Simulation summary

AlGaAs2 [Cm]; PBE+D3(BJ); computed band-gap energy: 1.03 eV
Al2CS [R-3m]; PBE+D4; computed band-gap energy: 0.00 eV
SiGe(1 0 0) [I-4m2], 7.9 Å film, hydrogen-capped; GGA-PBEsol; computed band-gap energy: 1.03 eV; vs measured: Si0.5Ge0.5 (alloy, amorphous): optical gap = 1.43 eV (film, hydrogenated a-Si,Ge:H, about 50 at.% Ge, magnetron sputtered, Tauc plot)
Pt3Se2S4, nanosheet; MS2; computed band-gap energy: 1.95 eV
SnGeSi(0 1 0) [Cm], 6.3 Å film, hydrogen-capped; GGA-PBE; computed band-gap energy: 1.30 eV
GeBiSbSe4 [R3m]; r2SCAN+rVV10; computed band-gap energy: 0.30 eV
Ta2WN3, (10-10) film, about 9 Å thick (on the ordered crystal's own axes); GGA-PBEsol; computed band-gap energy: 0.00 eV
Pb3GeI8, nanosheet; HSE; computed band-gap energy: 3.06 eV
sodium bismuth disulfide (NaBiS2) [R-3m], (11-20)-oriented surface, 8.1 Å film; HSE; computed band-gap energy: 2.54 eV; vs measured: NaBiS2 (alloy, Fm-3m): band gap = 1.4 eV (nanostructure, optical absorption)
Nb6Si2CN3 [Amm2]; r2SCAN+rVV10; computed band-gap energy: 0.00 eV
ZrPtSi2 [Pmc21], (010) surface, 13.8 Å film; GGA-PBEsol; computed band-gap energy: 0.00 eV
Pb2SnSe3(11-20) [P-3m1], 6.4 Å film; r²SCAN; computed band-gap energy: 0.00 eV; vs measured: Pb2SnSe3 (alloy, Fm-3m): band gap = 0.1 eV (film, doped, 2 K, infrared Landau-level magneto-spectroscopy)
alpha-Al2O3 [R-3c]; HSE06@PBE; computed band-gap energy: 7.69 eV; vs measured: band gap = 8.8 eV (α, 300 K)
Cu4OSe(1 1 0) [P-43m], 9.9 Å film; r2SCAN+rVV10 (remark: doubtful: so small a gap may close between the k-points); computed band-gap energy: 0.06 eV
NaCl-type rubidium hydride(1 1 0), 4.2 Å film; HSE06@PBE; computed band-gap energy: 3.20 eV; vs measured: bulk RbH (Fm-3m): band gap = 4.91 eV (powder, optical transmission)
Pb3HfZrTiO9 [P3m1]; HSE; computed band-gap energy: 4.08 eV
InGaPAs [R3m]; HSE06@PBE; computed band-gap energy: 0.76 eV
aluminum orthoniobate (AlNbO4) [Cmmm], (0 1 0)-oriented surface, 6.5 Å film; HSE06@PBE; computed band-gap energy: 4.93 eV
β-LiAl [Fd-3m], (110) surface, 6.7 Å film; r²SCAN; computed band-gap energy: 0.00 eV; vs measured: bulk LiAl (NaTl type, Fd-3m): band gap = 0 eV (metallic, no gap)
Ga3PAsSb [Cm], (010) surface, 6.2 Å film; PBE0@PBE; computed band-gap energy: 1.56 eV
rock-salt NaCl [Fm-3m]; r2SCANh; computed band-gap energy: 6.51 eV; vs measured: band gap = 8.5 eV (NaCl structure, approximate value)
W4GaS8(0 0 1) [F-43m], 4.9 Å film; GGA-PBE; computed band-gap energy: 0.00 eV
Na4Br3Cl [Pm-3m]; GGA-PBE; computed band-gap energy: 4.27 eV
copper (Cu), thin (110)-oriented layer, about 9 Å thick, with Ni for the outermost Cu; r²SCAN; computed band-gap energy: 0.00 eV